First-principles data

Pb₂GaNbO₆ (space group Fm3̄m) by hybrid DFT (HSE06) -> calculated smallest direct gap 3.811 eV, harmonic mean of the directional hole effective masses 0.453 m₀
AlBiS (space group Cmc2₁), -3% biaxial strain in the (001) plane, other dimensions held by DFT (r2SCAN) -> calculated bandgap 0.00 eV
FePt₃ (space group I4/mmm), -1.5% biaxial strain in the (001) plane by PET-OMat-S (machine-learned potential) -> volume 14.7 Å³ per atom; vs expt.: unstrained FePt3 (Pm-3m): volume = 14.42 Å³/atom (diffraction)
ThCr2Si2-type BaRh₂As₂ (space group I4/mmm) by r²SCAN+rVV10 -> calculated bandgap 0.00 eV
In3PbBi (space group P21/m) by MS0 -> volume 28.3 Å³ per atom
Mo₃Se₄Te₂ (space group P3m1) by TM (remark: doubtful: it includes the strain energy of another functional's geometry) -> heat of formation -0.58 eV atom⁻¹
3C-SiC by DFT (r2SCAN) -> total energy with respect to the P63mc structure 0.15 meV/atom
BaZrN₂ (space group R3̄m) by DFT (LDA) -> DOS within ~0.2 eV of EF 0.185 states/eV per atom, ⟨vF⟩ 3.036 10⁵ m/s, Voigt–Reuss–Hill shear modulus 100.6 GPa, Hill-averaged Young's modulus 249.2 GPa, second-order elastic constant C11 290.7 GPa, second-order elastic constant C12 82.79 GPa
C₆H₈P₂O₄ (space group P2₁/c) by HSE06+D3(BJ) -> volume 12.2 Å³ per atom
CrB-type VB (space group Cmcm), -2.25% uniaxial strain along [100], other dimensions held by DFT (LDA) -> calculated bandgap 0.00 eV; vs expt.: unstrained VB (Cmcm): band gap = 0 eV (metallic, no gap)
TbCuC₂ (space group Amm2) by DFT (PBEsol) -> heat of formation -0.08 eV atom⁻¹
ordered Hg₀.₂Cd₀.₈Se (space group I4̄) by DFT (LDA) -> calculated bandgap 0.23 eV
CrCoCuCd (space group P4/nmm), on the lattice of CrCoCuIn by PBEsol+DMFT -> maximum long-time d-shell magnetic moment in the paramagnetic phase 3.553 μB, largest instantaneous d-shell moment m_inst 3.793 μB
C₇H₆ClN₃O₄S₂ (space group P1) by SevenNet-l3i5+D3(BJ) (machine-learned potential) -> heat of formation -0.37 eV atom⁻¹
CaInVF₆ (space group P312), +1% uniaxial strain along [0001] by PBEsol+DMFT -> maximum long-time d-shell magnetic moment in the paramagnetic phase 1.965 μB, largest instantaneous d-shell moment m_inst 2.081 μB
CaNbB₄ (space group P6/mmm) by HSE03 -> calculated bandgap 0.00 eV